Computed values

HgIn2Se4 (space group I-4)
functional: rVV10
lattice parameter a: 5.964 angstrom
c lattice constant: 11.791 angstrom
experiment: a = 5.764, c = 11.8 Å (diffraction)

orthorhombic Cs2CuCl4 (space group Pnma, no. 62)
functional: DFT (LDA)
remark: in its own antiferromagnetic order
magnetic moment per atom: 0.0 μB per atom
experiment: Cs2CuCl4 (tetragonal layered, I4/mmm): saturation moment per atom 0.1557 μB (in the basal plane, 2 K, SQUID magnetization)